Computed values

## Nb₆Ta (#139)
GFN1-xTB (tight binding) results
volume per atom: 19 Å3/atom

## Ag₂Au₅Mg (#139)
MS-B86bl results
calculated energy band gap: 0.0 eV

## Ti2TeSe6 (C2/m)
r2SCAN+rVV10 results
remark: doubtful: the gap is so narrow that the bands may be crossed or inverted
calculated energy band gap: 0.1 eV

## Y2C3N6 (C2/m)
r²SCAN results
remark: doubtful
orientationally averaged effective hole mass (harmonic average): 1.569 m₀

## AgAuGe₄P₄ (#13)
PET-OMat-S (machine-learned potential) results
lowest Γ-point phonon frequency excluding acoustic modes (imaginary reported as negative): 23.42 cm^-1

## copper(I) phosphate (#215)
r²SCAN results
optical reflectivity at a wavelength of 589 nm: 13.31 %
RI at 589 nm: 2.098
extinction coefficient at 589 nm: 0.288
RI at 193 nm: 1.876
extinction coefficient at 193 nm: 0.806

## Sn4B2TeSe (P-6m2), on the lattice of Sn4C2TeSe
r²SCAN results
mean nearest-neighbour distance: 2.621 Å
average distance from the B site to its 6 nearest neighbors: 2.493 Å

## CuPt₉Cr₂ (#139), I4/mmm order with 67% unlike pairs
vdW-DF2 results
remark: doubtful: it includes the strain energy of another functional's geometry
heat of formation: 0.0 eV per atom

## Co8Ge (I4/mmm)
PET-OMat-S (machine-learned potential) results
second-order elastic constant C44: 114.9 GPa
isotropic Poisson ratio (VRH): 0.282
polycrystalline longitudinal sound velocity: 5.533 km s⁻¹
polycrystalline shear wave velocity: 3.046 km s⁻¹
ΘD (elastic): 453.0 K

## VZr₂S₄Se₂ (#156)
rev-vdW-DF2 results
DOS near EF (about ±0.2 eV): 0.355 states/eV per atom
spin polarization P close to the Fermi level: -14.11 %
largest local spin magnetic moment μ_spin: 0.974 Bohr magnetons

## C8H26Al2N4 (P-1), at 3 GPa
r2SCAN+D3(BJ) results
volume per atom: 7 Å3/atom

## Ti₃ZrS₈ (#12)
rVV10 results
remark: doubtful: the gap is so narrow that the bands may be crossed or inverted
calculated energy band gap: 0.1 eV

## BiInCs₂I₆ (#225), -3% biaxial strain in the (111) plane
PET-OMAD-S (machine-learned potential) results
volume per atom: 47 Å3/atom

## Mo2FeB2 (P4/mbm)
r²SCAN results
lattice parameter a: 5.773 Å
unit-cell parameter c: 3.143 Å
theoretical density: 8.539 g/cm^3
mean nearest-neighbour distance: 2.127 Å
min. Mo–1NN distance: 2.325 Å
longest Mo bond length in the first coordination shell: 2.329 Å
expt.: a = 5.782, c = 3.148 Å (powder), density 8.441 g/cm³

## Pt₅Co₃ (#123)
EAM (force field) results
G_VRH: 71.81 GPa
E_Hill: 196.7 GPa
second-order elastic constant C11: 372.4 GPa
second-order elastic constant C12: 186.2 GPa
second-order elastic constant C13: 221.6 GPa
second-order elastic constant C33: 276.8 GPa

## Sc₄AsS₄ (#12), +1.5% uniaxial strain along [100]
r²SCAN results
longest Sc bond length in the first coordination shell: 2.701 Å
mean transverse strain ε_trans: -0.321 %